Simulation summary

compound & space group & system & method & remark & result & measured \\
\hline
CaZnSiO4 & Pnma & ion: Mn2+ & r2SCAN+U, scaled to measurement & - & r²SCAN+U emission energy Eem of Mn²⁺ 1.86 eV & - \\
La4Nd2O9 & C2/m & - & HSE06 hybrid DFT & 4f levels left out & calculated smallest direct band-gap energy Eg,dir 5.43 eV & - \\
dibismuth tritelluride (Bi2Te3) & P-3c1 & - & r2SCAN+D4 & - & mean atomic volume 37 Å3/atom & Bi2Te3 (R-3m): volume = 33.95 Å³/atom (diffraction) \\
cobalt arsenide sulfide (CoAsS) & P213 & - & r2SCAN meta-GGA & - & enthalpy of formation -0.5 eV atom⁻¹ & - \\
CaNiPd4Zn4 & P4/m & - & r2SCAN meta-GGA & - & net spin moment 0.0 μ_B/atom & - \\
Th2RhCu2(010) & Cmcm & - & DFT (PBEsol) & - & surface energy per unit area 1.1 J/m² & - \\
Lu8Nb8O31 & P1 & - & DD-RSH-CAM with spin-orbit coupling & - & calculated bandgap energy 2.6 eV & - \\
Laves phase Ti2Ni3Si & - & - & r2SCAN meta-GGA & - & net spin moment 0.3 μ_B/atom & - \\
Sc3N2H2 & R-3m & - & r2SCAN meta-GGA & - & crystallographic density Dx 3.82 g cm⁻³; decomposition energy (negative if stable) 3 meV/atom; E_coh 5.32 eV atom⁻¹; N(EF) 0.23 per eV per atom & - \\
Ta6V8Ge3C10As3 & Pm & - & r2SCAN meta-GGA & - & enthalpy of formation -0.5 eV atom⁻¹ & - \\
AgHgCd35Te24Se12 & P-4m2 & spin-restricted & r2SCAN+rVV10 & - & calculated bandgap energy 0.0 eV & - \\
ZnAl2SiN4 & Pmc21 & - & r2SCAN meta-GGA & - & crystallographic density Dx 4.09 g cm⁻³; decomposition energy (negative if stable) 7 meV/atom; E_coh 5.36 eV atom⁻¹ & - \\
La2CoO4(103) & I4/mmm & - & r2SCAN meta-GGA & - & ionization potential (IP) 4.6 eV & - \\
MoAs2S & P-1 & - & r2SCAN meta-GGA & - & net spin moment 0.0 μ_B/atom & - \\
Cd14SiTe16 & I-42m & - & HSE06 hybrid DFT & - & calculated bandgap energy 1.3 eV & - \\
Zn8Ga3CrO8N4 & P1 & (110) surface & r2SCAN meta-GGA & - & surface energy per unit area 1.2 J/m² & - \\
Tl4RhRu3O14 & R-3m & - & r2SCAN meta-GGA & - & G-modulus 83 GPa; elastic modulus 215 GPa & - \\
potassium vanadium trioxide (KVO3) & Pbcm & (010) face & r2SCAN+U+rVV10 & - & surface energy per unit area 0.4 J/m² & - \\
vanadium(IV) oxide (VO2) & Pbca & - & HSE06 hybrid DFT & - & calculated smallest direct band-gap energy Eg,dir 2.15 eV & - \\
(H3O)2SnCl6·8H2O & P21/c & - & r2SCAN+rVV10 & - & crystallographic density Dx 1.99 g cm⁻³; decomposition energy (negative if stable) -6 meV/atom; E_coh 3.43 eV atom⁻¹ & - \\
n = 3 Ruddlesden-Popper Ca4Ti3O10 & - & - & HSE06 hybrid DFT & - & mean atomic volume 12 Å3/atom & - \\
Li2Mg3Ge2Se8 & P21 & - & derived from HSE06, and from the study of doping limits (r2SCAN, against HSE06's band edges) & - & separation of the n-type and p-type Fermi-level pinning energies 0.53 eV & - \\
NaMn3Si3 & P63/m & - & r2SCAN meta-GGA & - & crystallographic density Dx 4.48 g cm⁻³; decomposition energy (negative if stable) 403 meV/atom; E_coh 3.42 eV atom⁻¹; N(EF) 0.28 per eV per atom & - \\
Ti2Al5Ge & Cmmm & - & DFT (PBEsol) & - & mean atomic volume 15 Å3/atom & - \\
La4SiTe3 & Cmmm & - & r2SCAN meta-GGA & - & enthalpy of formation -1.6 eV atom⁻¹ & - \\
Rb2BaTi2O6 & I4/mmm & - & r2SCAN meta-GGA & - & net spin moment 0.0 μ_B/atom & - \\
Mg3AsN & Imma & - & r2SCAN meta-GGA & - & crystallographic density Dx 3.63 g cm⁻³; decomposition energy (negative if stable) -35 meV/atom; E_coh 3.46 eV atom⁻¹ & - \\
Cr2CN & P-6m2 & - & r2SCAN meta-GGA & the magnetic order is undecided & largest atom-resolved magnetic moment 0.29 μ_B; magnetisation μ0M 0.18 T; absolute spin polarisation at the Fermi level 43 %; energy of the lowest non-ferromagnetic order relative to the ferromagnetic state 2 meV per magnetic atom & - \\
Mg2Ti3N2 & P63/mmc & - & r2SCAN meta-GGA & - & G-modulus 82 GPa; elastic modulus 198 GPa & - \\
Nd2Ir2O7 & P21 & - & r2SCAN meta-GGA & 4f moments left out; the magnetic order is undecided & largest atom-resolved magnetic moment 0.57 μ_B; magnetisation μ0M 0.17 T; absolute spin polarisation at the Fermi level 95 %; energy of the lowest non-ferromagnetic order relative to the ferromagnetic state 1 meV per magnetic atom & Nd2Ir2O7 (pyrochlore, Fd-3m): ordered moment = 2.4 μB (powder, for Nd, neutron scattering) \\
La2Ni3 & Cmcm & - & r2SCAN meta-GGA & the magnetic order is undecided & net spin moment 0.0 μ_B/atom & - \\
Mg7Ru2O9 & P-31m & - & r2SCAN meta-GGA & - & crystallographic density Dx 5.00 g cm⁻³; decomposition energy (negative if stable) 188 meV/atom; E_coh 5.11 eV atom⁻¹ & - \\